Within HSE06+D3, gamma′-gallium selenide (R-3m) is found to have a volume of 23.8 Å³/atom. As measured, GaSe (P63/mmc) has a volume of 24.24 Å³/atom (diffraction). rhombohedral Bi2GeTe4 (R-3m) was studied in vdW-DF-cx, where its volume equals 31.6 Å³/atom. In the lab, it shows a volume of 29.61 Å³/atom (diffraction). orthorhombic Cu2CdSiS4 (Pmn2_1) was studied in HSE06, of the electrons alone, at long wavelengths, where its birefringence equals 0.045 and its refractive index equals 2.417. the tetragonal ZrW7(001) surface (P4/mmm) was studied in r2SCAN+rVV10, where its surface energy equals 3.90 J/m2. Within DFT-r2SCAN, zircon-type cerium(IV) silicate is found to have a bulk modulus of 168 GPa. Experimentally, it has a bulk modulus of 171 GPa (zircon, powder, 300 K, high-pressure synchrotron XRD). Within r2SCAN+rVV10, monoclinic TlInTe (P2_1/c) is found to have a magnetic moment of 0.00 μB/atom. Within DFT-r2SCAN, monoclinic Hf4CuSi4 (C2/m) is found to have a magnetic moment of 0.00 μB/atom. trigonal Na2SO3 (sodium sulfite) (P-3) was studied in DFT-HSE06, where its computed band gap equals 6.44 eV. Within r2SCAN+rVV10, orthorhombic ordered ZnTe0.8S0.2 (Imm2) is found to have a shear modulus of 27 GPa and a Young's modulus of 69 GPa. Within HSE06+D3, orthorhombic KInBr4 (potassium tetrabromoindate) (Pnna) is found to have a formation energy of -1.31 eV/atom. Within DFT-r2SCAN, NaO3 (Imm2) is found to have a volume of 12.9 Å³/atom. As measured, it has a volume of 13.33 Å³/atom (diffraction). NdZnGa3 (I4mm) was studied in anisotropic Eliashberg theory in PBEsol, where its superconducting temperature by anisotropic Eliashberg theory equals 0.0 K. tetragonal KNa2BN2 (I4/mmm) was studied in DFT-HSE06, where its computed band gap equals 3.09 eV. Within DFT-HSE06, BiGa2S4 (P4/nnc) is found to have a computed band gap of 3.28 eV. trigonal Y2O2Se (yttrium oxyselenide) (P-3m1) was studied in r2SCAN+rVV10, where its density equals 5.59 g/cm³, its energy above competing phases equals -96 meV/atom and its cohesive energy equals 6.89 eV/atom. rhombohedral Bi8Se3 (R-3m) was studied in optB86b-vdW, where its magnetic moment equals 0.00 μB/atom. Within DFT-r2SCAN, LaSc3Se6 (P21/m) is found to have a lattice thermal conductivity along c at 300 K by the Boltzmann equation in r2SCAN of 1.85 W/(m K). tetragonal Rh3CuAl2 (P4/mmm) was studied in DFT-r2SCAN, where its volume equals 13.0 Å³/atom. monoclinic Cd2ZnTe3 (Cc) was studied in r2SCAN+rVV10, where its computed band gap equals 1.33 eV. Within r2SCAN+U, monoclinic Ag2NiGeO4 (P2/m) is found to have a magnetic moment of 0.00 μB/atom. orthorhombic Cs2Zn3SnP4 (C222) (temperature: 300, mass of: Cs, mass: 23.0) was studied in Boltzmann equation in r2SCAN+rVV10, with Cs's mass set to 23, where its mean lattice thermal conductivity at 300 K by the Boltzmann equation in r2SCAN, with one element's mass changed equals 2.02 W/(m K), its lattice thermal conductivity in its best direction at 300 K by the Boltzmann equation in r2SCAN, with one element's mass changed equals 2.58 W/(m K), its lattice thermal conductivity in its worst direction at 300 K by the Boltzmann equation in r2SCAN, with one element's mass changed equals 0.96 W/(m K), its ratio of the best direction's lattice thermal conductivity to the worst's at 300 K by the Boltzmann equation in r2SCAN, with one element's mass changed equals 2.69, its mean lattice thermal conductivity with one isotope of each element at 300 K by the Boltzmann equation in r2SCAN, with one element's mass changed equals 2.04 W/(m K) and its mean width of the phonons, as a share of their frequency, at 300 K by the Boltzmann equation in r2SCAN, with one element's mass changed equals 3.80 %. Within DFT-r2SCAN, orthorhombic Ni5ZnAl2 (Cmmm) is found to have a volume of 11.3 Å³/atom. L12 CoNi3 (Pm-3m) was studied in DFT-r2SCAN, where its largest atomic moment equals 2.08 μB, its magnetisation equals 1.14 T, its size of the spin polarisation at Fermi level equals 80 % and its lead of parallel spins over the best other order equals 70 meV per magnetic atom. In experiments on Co0.25Ni0.75 (alloy, Fm-3m), the saturation moment per atom is 0.89 μB. In experiments on CoNi3 (Fm-3m), the ordered moment is 1.9 μB (for Co, neutron diffraction). the orthorhombic Ba3Bi5(135) surface (Fdd2) was studied in r2SCAN+rVV10, where its surface energy equals 0.54 J/m2. Within isotropic Eliashberg theory in r2SCAN, orthorhombic CaPdIn4 (Pmma) (spin-orbit: if heavy) is found to have a superconducting temperature by isotropic Eliashberg theory of 0.2 K. orthorhombic Sc3CuO (Cmcm) was studied in anisotropic Eliashberg theory in r2SCAN, where its superconducting temperature by anisotropic Eliashberg theory in r2SCAN, with any correction for spin-orbit coupling equals 1.9 K. cubic MgCr2Se4 (Fd-3m) was studied in DFT-HSE06, where its computed least direct gap equals 2.11 eV. Within Boltzmann equation in r2SCAN, with Be's mass set to 63.5, monoclinic ordered BeTe0.6Se0.4 (C2) (temperature: 300, mass of: Be, mass: 63.5) is found to have a share of the lattice thermal conductivity that is tunnelling between modes at 300 K by the Boltzmann equation in r2SCAN, with one element's mass changed of 0.63 %, a share of the heat-carrying phonons' scattering that is by four-phonon collisions at 300 K by the Boltzmann equation in r2SCAN, with one element's mass changed of 6.8 %, a free path beyond which half of the heat is carried at 300 K by the Boltzmann equation in r2SCAN, with one element's mass changed of 121.2 nm, a lattice thermal conductivity along a at 300 K by the Boltzmann equation in r2SCAN, with one element's mass changed of 21.64 W/(m K), a lattice thermal conductivity along b at 300 K by the Boltzmann equation in r2SCAN, with one element's mass changed of 20.90 W/(m K) and a lattice thermal conductivity along c at 300 K by the Boltzmann equation in r2SCAN, with one element's mass changed of 21.61 W/(m K). Within DFT-r2SCAN, cubic Laves phase yttrium dialuminide is found to have a formation energy of -0.58 eV/atom. When it is measured, the formation enthalpy is -160 kJ/mol (give or take 0.026, at 298 K, by high-temperature Calvet calorimetry). Within DFT-r2SCAN, the (112) surface of Ta3Ru4Cu (Pmmm) is found to have a work function of 4.77 eV. orthorhombic Na5AsS4Br2 (Amm2) was studied in r2SCAN+rVV10, where its formation energy equals -1.18 eV/atom. tetragonal K2Mg5In3 (I4/mmm) was studied in DFT-r2SCAN, where its formation energy equals -0.14 eV/atom.